DFT results

Al2CO (P-6m2), (11-20) face, 8.7 Å film by DFT-r2SCAN → VBM depth below vacuum 5.27 eV
W2S3Se (Cm), sheet, 3 layers by DFT-PBEsol (remark: doubtful) → VBM depth below vacuum 4.70 eV
C, substitutional fluorine atom in a sheet, under +3.2% of biaxial strain in its plane, 1 in 32 by HSE03 → VBM depth below vacuum 5.14 eV
YSc2N3 (I4/mmm), (110) face, 9.3 Å film by DFT-r2SCAN → VBM depth below vacuum 3.30 eV
GaGeTe, ultrathin sheet by DFT-HSE06 → VBM depth below vacuum 5.34 eV
MgGeN2 (P3m1), (11-20) face, 8.0 Å film by HSE06@PBE → VBM depth below vacuum 5.81 eV
HfZrO4 (Pmmn), (010) face, 5.4 Å film by HSE06@PBE → VBM depth below vacuum 5.83 eV
Ga5As3Sb2 (Cm), (010) face, 6.3 Å film by DFT-PBE → VBM depth below vacuum 4.85 eV
Ta2AsP (Imm2), (010) face, 3.4 Å film by DFT-r2SCAN → VBM depth below vacuum 4.95 eV
Mg3STe2 (P-3m1), (11-20) face, 10.0 Å film by DFT-PBEsol → VBM depth below vacuum 4.69 eV
3R-MoS2 (R3m), ultrathin sheet, 1 layer by r²SCAN+rVV10 → VBM depth below vacuum 6.14 eV [measured: MoS2 (2H monolayer, P63/mmc): ionisation energy 6.02 eV (monolayer, UPS)]
InGa5P3As3 (P31m), (10-10) face, 18.1 Å film by PW91 → VBM depth below vacuum 5.00 eV
MgCl2 (Pmma), ultrathin sheet, 3 layers by r²SCAN+D3(BJ) → VBM depth below vacuum 7.93 eV
wurtzite GaN (P63mc), (10-10) surface, 11.0 Å film by PBE0@PBE → VBM depth below vacuum 6.88 eV [measured: GaN (P63mc): ionisation energy 7.5 eV (p-type; sum of electron affinity and band gap)]
InAlAsBi (R3m), (11-20) face, 11.2 Å film by DFT-PBE → VBM depth below vacuum 4.56 eV
Bi3SbTe6 (Cm), ultrathin sheet, 1 layer by PBE+D3(BJ) → VBM depth below vacuum 5.23 eV
MoWS2Te2, ultrathin sheet by DFT-PBE (remark: doubtful) → VBM depth below vacuum 5.79 eV
α-SnSe, ultrathin sheet, 3 layers by DFT-HSE06 → VBM depth below vacuum 4.77 eV [measured: SnSe (orthorhombic (GeS-type, Pnma)): ionisation energy 4.92 eV ((100) face, XPS secondary cut-off)]
beta-Ag2Te, (001) face, 7.7 Å film by DFT-PBE → VBM depth below vacuum 4.41 eV
YIn2N3 (Immm), (010) face, 4.8 Å film by PBE0@PBE → VBM depth below vacuum 4.97 eV
Hg2STe (P3m1), (11-20) face, 8.8 Å film by DFT-PBE → VBM depth below vacuum 5.25 eV
Bi2S3, ultrathin sheet by DFT (LDA) → VBM depth below vacuum 6.03 eV
HfO2 (P42/nmc), (100) surface, 8.9 Å film by RPBE → VBM depth below vacuum 4.87 eV
AuInTe2 (R3m), (11-20) surface, 6.8 Å film by DFT-PBEsol → VBM depth below vacuum 4.75 eV
2H-AlN, (10-10) face, 16.1 Å film by PBE+D3 → VBM depth below vacuum 5.54 eV [measured: AlN (P63mc): ionisation energy 9.5 eV (air-exposed epitaxial film, unchanged after sputter and anneal, synchrotron ARUPS)]
α-alane (AlH3), (11-20) face, 11.0 Å film by DFT-PBEsol → VBM depth below vacuum 6.48 eV
β-Ga2O3 (C2/m), (100) surface, 17.9 Å film by DFT-PBEsol → VBM depth below vacuum 7.07 eV
chalcopyrite CuInS2, (110) face, 3.9 Å film by DFT-PBEsol → VBM depth below vacuum 5.42 eV [measured: CuInS2 (I-42d): ionisation energy 5.05 eV]
rutile-type ZrO2, (001) face, 6.5 Å film by HSE06@PBE → VBM depth below vacuum 7.71 eV
cuprite (Cu2O), (111) face, 7.5 Å film by DFT-PBE → VBM depth below vacuum 4.87 eV [measured: ionisation energy 5.62 eV (cuprite, simple cubic, (111) face, 300 K, photoemission with 6 eV laser light)]
GaAlN2 (Pmn2_1), (100) face, 7.9 Å film by HSE06@PBE → VBM depth below vacuum 6.60 eV
Na3PS4, thin film exposing the (001) face, about 14 Å thick (on the ordered crystal's own axes), with Se for the outermost S by HSE06@PBE → VBM depth below vacuum 6.44 eV